{"formula": "anatase titanium dioxide", "sg": "No. 141", "case": "at 3 GPa", "xc": "DFT-PBEsol", "εs": 45, "observed": "TiO2 (anatase, I41/amd) at ambient pressure: static permittivity = 31 (average over directions)"}
{"formula": "Pt3Hg3Mg2", "sg": "No. 6", "xc": "PET-OMat-S (machine-learned potential)", "GH [GPa]": 16.38, "aggregate Young's modulus Y (VRH) [GPa]": 43.80}
{"formula": "Sc2O3", "sg": "R3m", "case": "+1% uniaxial strain along [1-100], other dimensions held", "xc": "DFT-PBEsol", "calculated minimum direct energy gap [eV]": 3.543, "observed": "unstrained Sc2O3 (Ia-3): optical gap = 5.65 eV (polycrystal, Tauc analysis of the UV absorption edge)"}
{"formula": "ordered W0.5Mo0.5N", "sg": "No. 156", "xc": "DFT-PBE", "cell parameter a [Å]": 2.938, "c lattice constant [Å]": 6.359, "theoretical density [g/cm^3]": 10.75, "mean nearest-neighbor separation [Å]": 1.995}
{"formula": "LaScAl2O6", "sg": "No. 14", "xc": "DFT-PBE", "remark": "doubtful", "me* [m_0]": 1.79}
{"formula": "ordered Hf0.5Ti0.5Ge", "sg": "No. 11", "xc": "DFT-PBE", "atomic volume [A^3/atom]": 18}
{"formula": "CHfSiO6", "sg": "No. 1", "case": "+1% biaxial strain in the (100) plane", "xc": "DFT-PBEsol", "longest C–X distance (X = first-shell neighbor) [Å]": 1.533, "strain perpendicular to the (100) plane [%]": -0.666}
{"formula": "Pb3HfZrTiO9", "sg": "No. 156", "case": "+2% biaxial strain in the (0001) plane", "xc": "PBE0", "calculated bandgap energy [eV]": 4.7}